DFT results

According to DFT (PBE), MnTe2 (Pa-3) (+3% biaxial strain in the (110) plane) has a net spin moment of 1.1 μ_B/atom. At the revTPSS level, Cd4Mn2S3Se3 (P3m1) (on the lattice of Cd4Zn2S3Se3) (remark: doubtful: the run may have ended in a false, metastable or unconverged electronic or spin state) shows a net spin moment of 0.5 μ_B/atom. According to DFT-LDA, the bismuth vanadium sulfide BiVS4 (P-6m2) (uniaxial strain ε = -2.4% along [1-100]) has a net spin moment of 0.1 μ_B/atom. At the DFT-LDA level, the cerium ruthenium silicide CeRu2Si2 (I4/mmm) ((100) biaxial strain, ε = -3%) shows a net spin moment of 0.0 μ_B/atom. At the DFT (PBEsol) level, the vanadium telluride VTe (Cmcm) shows a net spin moment of 0.0 μ_B/atom. According to DFT (PBE), the manganese iron chromium sulfide MnFeCr4S8 (F-43m) (remark: not the ground state) has a net spin moment of 1.5 μ_B/atom. At the LDA+U level, Sn7CuO8 (Cm) shows a net spin moment of 0.1 μ_B/atom. At the PBE+D2 level, the iron cobalt silicide Fe3Co3Si2 (R3m) shows a net spin moment of 1.3 μ_B/atom. Experimentally, Fe1.5Co1.5Si (alloy, Fm-3m) has a saturation moment per atom of 1.405 μB (1.8 K, SQUID magnetometry). According to DFT (PBEsol), intermetallic Ru2CoSn (Pm-3m) has a net spin moment of 0.7 μ_B/atom. According to WC, intermetallic CoCu3 (R-3m) ((11-20) biaxial strain, ε = -3%) has a net spin moment of 0.4 μ_B/atom. At the hybrid DFT (HSE06) level, Zn2NiO3 (P-3m1) shows a net spin moment of 0.0 μ_B/atom. According to DFT (r2SCAN), ScV3As5 (P-62m) (at 6 GPa) has a net spin moment of 0.3 μ_B/atom. According to DFT (PBE), the zirconium chromium nitride ZrCr3N4 (Cmmm) has a net spin moment of 1.0 μ_B/atom. At the r2SCAN+rVV10 level, the manganese gold antimonide MnAuSb (P4/nmm) (remark: not the ground state) shows a net spin moment of 1.5 μ_B/atom. According to PBE+U, intermetallic Gd10RhCd3 (P63/mmc) has a net spin moment of 5.4 μ_B/atom. At the DFT (r2SCAN) level, Fe2CoGa (Fm-3m) shows a net spin moment of 1.7 μ_B/atom. Experiment gives it a saturation moment per atom of 1.27 μB (L2_1). According to DFT (PBE), Bi2GdO4Br (P4/mmm) has a net spin moment of 0.9 μ_B/atom. According to PBEsol+U, MnMgOS (Cm) has a net spin moment of 0.0 μ_B/atom. According to DFT (PBE), the yttrium cobalt silicide Y2CoSi2 (C2/m) has a net spin moment of 0.0 μ_B/atom. At the DFT (PBE) level, the potassium chromium hydride KCrH3 (Pm-3m) shows a net spin moment of 0.8 μ_B/atom. According to WC, SnVS2Se2 (P-3m1) (at the lattice parameters of VPtS2Se2) has a net spin moment of 0.2 μ_B/atom. At the DFT (PBE) level, intermetallic RhCu (P-6m2) shows a net spin moment of 0.2 μ_B/atom. At the DFT (PBE) level, the sodium cobalt ruthenium oxide Na2CoRuO4 (C2/m) (+2.4% equibiaxial strain in (100), other strain components zero) shows a net spin moment of 0.6 μ_B/atom. According to PBE+U, the lanthanum aluminum manganese oxide LaAlMnO5 (P31) has a net spin moment of 0.4 μ_B/atom. At the DFT (PBEsol) level, Li2CoSe2 (P-4m2) (remark: not the ground state) shows a net spin moment of 0.5 μ_B/atom. According to DFT (PBEsol), MnCd2SeTe2 (Imm2) (-3% equibiaxial strain in (001), other strain components zero) has a net spin moment of 0.8 μ_B/atom. According to PBE+U, the strontium hafnium chromium oxide Sr3HfCr2O9 (C2/m) has a net spin moment of 0.1 μ_B/atom. At the PBE+U level, the strontium indium cobalt oxide SrInCoO4 (P-6) shows a net spin moment of 0.2 μ_B/atom. At the DFT (PBEsol) level, the rubidium chromium fluoride Rb3CrF6 (I4/mmm) shows a net spin moment of 0.3 μ_B/atom. At the DFT (r2SCAN) level, ordered ScVGe0.5Si0.5 (P4mm) shows a net spin moment of 0.2 μ_B/atom. At the DFT (PBEsol) level, MoFe2B4 (Immm) shows a net spin moment of 0.2 μ_B/atom. At the DFT (PBEsol) level, the chromium gallium fluoride CrGaF5 (Immm) shows a net spin moment of 0.6 μ_B/atom.